DFT results

| Formula | Symmetry | System | Method | Remark | Result | measured |
|---|---|---|---|---|---|---|
| Sc2CH2 | No. 164 | - | r2SCAN+rVV10 | - | formation energy -0.8 eV/atom | - |
| lanthanum digermanide | No. 191 | - | GGA-PBE | - | net magnetic moment 0.0 μB/atom | - |
| cesium sodium lead chloride (Cs2NaPbCl6) | No. 225 | - | r2SCAN+rVV10 | - | density 3.82 g/cm³; cohesive energy 3.22 eV/atom; states at Fermi level 0.174 per eV per atom | - |
| potassium tin arsenide (KSnAs) | No. 186 | - | optB86b-vdW | - | density 4.11 g/cm³ | - |
| Cr3Ga intermetallic | No. 223 | - | r²SCAN | - | bulk modulus 92 GPa | - |
| lithium tantalum selenide (Li3TaSe4) | No. 215 | - | an optimally tuned hybrid with spin-orbit coupling | - | calculated band gap 4.6 eV | - |
| KPt2Be intermetallic | No. 166 | - | r2SCAN+rVV10 | - | formation energy -0.2 eV/atom | - |
| NaAlSiS4 | I-4 | - | HSE | - | volume 24 Å³/atom | - |
| CsCuP2S6 | No. 5 | - | r2SCAN+rVV10 | - | formation energy -0.5 eV/atom | - |
| Ti4WMoGa2 intermetallic | No. 123 | - | r²SCAN | - | net magnetic moment 0.0 μB/atom | - |
| ordered Hf0.7Ti0.3O2 | No. 2 | - | HSE | - | calculated band gap 4.9 eV | - |
| RbCo2O6 | Fd-3m | - | r²SCAN | - | density 4.61 g/cm³; energy above competing phases 275 meV/atom; cohesive energy 3.89 eV/atom; states at Fermi level 0.58 per eV per atom | - |
| manganese vanadium sulfide (MnV2S4) | No. 12 | - | r²SCAN | the magnetic order is undecided | net magnetic moment 0.0 μB/atom | - |
| IrSeI | No. 62 | - | r2SCAN+rVV10 | - | net magnetic moment 0.0 μB/atom | - |
| niobium cobalt arsenide (Nb6Co7As7) | No. 146 | - | r²SCAN | - | density 7.92 g/cm³; energy above competing phases 36 meV/atom; cohesive energy 5.05 eV/atom; states at Fermi level 0.73 per eV per atom | - |
| yttrium cobalt nickel silicide (YCo2Ni3Si3) | No. 63 | - | r²SCAN | - | volume 13 Å³/atom | - |
| mercury molybdenum fluoride (HgMoF6) | No. 148 | - | r2SCAN+U | - | density 5.68 g/cm³; energy above competing phases 11 meV/atom | - |
| Hf3(BO3)4 | I432 | - | DD-r2SCANH with spin-orbit coupling | - | calculated band gap 2.8 eV | - |
| EuWO4Cl | C2/m | - | the free ion's multiplets | - | free f ion's effective moment at 300 K 3.1 μB | - |
| beta-PdBi2 | - | - | r²SCAN | - | density 11.50 g/cm³; energy above competing phases 63 meV/atom; cohesive energy 3.04 eV/atom; states at Fermi level 0.43 per eV per atom | density 11.87 g/cm³ (β, X-ray density) |
| sodium nickel iron oxide (NaNiFeO3) | No. 11 | - | r2SCAN+U | the magnetic order is undecided | net magnetic moment 0.0 μB/atom | - |
| manganese arsenide (Mn3As) | No. 223 | - | r²SCAN | - | volume 14 Å³/atom | - |
| Ba3MnO5 | I4/mcm | - | r2SCAN+U | - | formation energy -2.6 eV/atom | - |
| KCl2 | R-3m | - | HSE | - | calculated band gap 4.0 eV | - |
| KTP-type potassium vanadyl phosphate | - | - | r2SCAN+U | - | volume 13 Å³/atom | volume 13.35 Å³/atom (diffraction) |
| radium tin chloride (RaSnCl6) | No. 148 | - | HSE | - | calculated band gap 4.0 eV | - |
| Na2Fe2Se3S | No. 5 | - | r2SCAN+rVV10 | - | density 3.55 g/cm³; energy above competing phases 30 meV/atom; cohesive energy 3.68 eV/atom | - |
| potassium indium titanium oxide (KInTi2O6) | No. 26 | - | r2SCAN+U | - | calculated band gap 3.0 eV | - |
| CsMo2I2Br5 | No. 141 | - | a study of an altermagnet's splitting in HSE06 (with r2SCAN+U+rVV10's k-mesh correction) | - | mean altermagnetic splitting in HSE06 0.046 eV | - |
| mercury platinum iodide (HgPt2I6) | No. 2 | no spin | r2SCAN+rVV10 | - | volume 35 Å³/atom | - |
| lithium tin sulfide (Li2SnS3) | No. 12 | - | HSEsol | - | calculated least direct gap 2.56 eV; density 3.59 g/cm³; energy above competing phases -15 meV/atom | Li2SnS3 (C2/c): band gap 2.38 eV; Li2SnS3 (monoclinic, C2/c): density 3.507 g/cm³ (X-ray density) |
| Ba4PdH2F6 | No. 139 | - | HSE | - | calculated band gap 1.8 eV | - |